{"formula": "Ge1 Si3(11-20)", "sg": "#156", "case": "5.8 Å film, hydrogen-capped", "xc": "hybrid DFT (HSE06)", "calculated Eg^dir [eV]": 3.197}
{"formula": "Ge1 Hf1 O4(100)", "sg": "#65", "case": "16.5 Å film", "xc": "HSE06@PBE", "calculated Eg^dir [eV]": 2.561}
{"formula": "I1 K1", "case": "thin film exposing the (001) face, about 10 Å thick, with Na for the outermost K", "xc": "r2SCAN+D4", "calculated Eg^dir [eV]": 4.259}
{"formula": "Ge2 S1 Te1(010)", "sg": "#8", "case": "9.9 Å film", "xc": "DFT (PBEsol)", "calculated Eg^dir [eV]": 0.660}
{"formula": "GeSe2O6", "sg": "P21/c", "xc": "HSE06@PBE", "calculated Eg^dir [eV]": 5.746, "measured": "band gap 5.27 eV (powder, optical diffuse reflectance)"}
{"formula": "rutile SnO2(100)", "case": "11.9 Å film", "xc": "PBE0@PBE", "calculated Eg^dir [eV]": 3.856, "measured": "bulk SnO2 (rutile, P42/mnm): band gap 3.5 eV"}
{"formula": "Al1 N3 Sc1 Y1(11-20)", "sg": "#156", "case": "6.3 Å film", "xc": "DFT (LDA)", "calculated Eg^dir [eV]": 1.443}
{"formula": "hexagonal ZnSe(11-20)", "case": "11.9 Å film", "xc": "DFT (PBE)", "calculated Eg^dir [eV]": 1.964, "measured": "bulk ZnSe (wurtzite, P63mc): band gap 2.83 eV (300 K)"}
{"formula": "As3 Ga2 In1", "sg": "#44", "xc": "HSE06@PBE", "calculated Eg^dir [eV]": 1.013}
{"formula": "C1 Ca1 F1 K1 O3(11-20)", "sg": "#187", "case": "5.2 Å film", "xc": "DFT (PBE)", "calculated Eg^dir [eV]": 3.862}
{"formula": "Al3 Ga1 S6(010)", "sg": "#8", "case": "3.6 Å film", "xc": "HSE06@PBE", "calculated Eg^dir [eV]": 2.707}
{"formula": "B1 N2 Sb1(11-20)", "sg": "#160", "case": "7.2 Å film", "xc": "DFT (PBEsol)", "remark": "doubtful: the cells may differ in a second way, such as a distortion that only some of them made, so their differences needn't come from the stated change", "calculated Eg^dir [eV]": 0.689}